First-principles data

GaP (P4_2/mnm, no. 136) by r2SCAN → average volume per atom 21.4 Å3/atom; vs experiment: GaP (F-43m): volume 20.24 Å³/atom (diffraction)
YMg4Ga2 (P4_2/mnm, no. 136) by r2SCAN → average volume per atom 21.5 Å3/atom
MgTiCu2 (P4/mmm, no. 123) by r2SCAN → average volume per atom 14.8 Å3/atom
Au2MnIn (P2/m, no. 10) by r2SCAN → average volume per atom 18.3 Å3/atom
(NH4)2RuCl6 (Fm-3m, no. 225) by r2SCAN+rVV10 → average volume per atom 13.5 Å3/atom
Zr3Co2Ir (Cmmm, no. 65) by r2SCAN → average volume per atom 17.1 Å3/atom
Ir2AuB2 (I4/mmm) by r2SCAN → average volume per atom 12.2 Å3/atom
Y2RhZn2 (C2/c, no. 15) by r2SCAN → average volume per atom 20.5 Å3/atom